Simulation summary

1. corundum (Al2O3): PBE0 volume 8.5 Å³ per atom [observed: volume = 8.53 Å³/atom (diffraction)]